At the DFT-PBEsol level, β-Co shows a C12 of 192.3 GPa, a C44 of 166.3 GPa, a largest atomic spin magnetic moment of 1.728 μB, a ν (Hill average) of 0.288, a polycrystalline longitudinal sound velocity of 6.499 km s⁻¹ and a polycrystalline transverse sound velocity of 3.545 km s⁻¹. Experimentally, Co (Fm-3m) has a C12 of 160 GPa (298 K), a C44 of 92 GPa (298 K) and a Poisson's ratio of 0.337 (β (fcc), 298 K). Experimentally, Co (P63/mmc) has a longitudinal speed of sound of 5.88 km/s (293 K) and a transverse speed of sound of 3000 m/s. Experimentally, Co (cubic close-packed (fcc), nanocrystalline, Fm-3m) has an ordered moment of 1.8 μB (film, 21.6 nm, for Co, 300 K, SQUID magnetometry).

According to optB88-vdW, Ni (space group Fm-3m) has a C12 of 161.9 GPa, a C44 of 121.4 GPa and a largest atomic spin magnetic moment of 0.613 μB. In the lab, Ni (Fm-3m) shows a C12 of 147.3 GPa (cubic, single crystal, 298 K), a C44 of 124.7 GPa (single crystal, 293 K, adiabatic) and an ordered moment of 0.62 μB (for Ni, neutron scattering).

According to DFT-PBE, fcc Fe (remark: not the ground state) has a C12 of 148.7 GPa, a C44 of 184.3 GPa, a largest atomic spin magnetic moment of 1.003 μB, a ν (Hill average) of 0.228, a polycrystalline longitudinal sound velocity of 6.738 km s⁻¹ and a polycrystalline transverse sound velocity of 4.002 km s⁻¹. In the lab, it shows a C12 of 122 GPa (γ (fcc), single crystal, 1428 K, adiabatic, approximate), a C44 of 77 GPa (fcc, 1428 K) and an ordered moment of 0.7 μB (γ, for Fe, neutron diffraction). In the lab, Fe (Im-3m) shows a Poisson's ratio of 0.29 (Armco iron), a longitudinal speed of sound of 6 km/s (polycrystal, Armco iron, commercial purity) and a transverse speed of sound of 3224 m/s (293 K).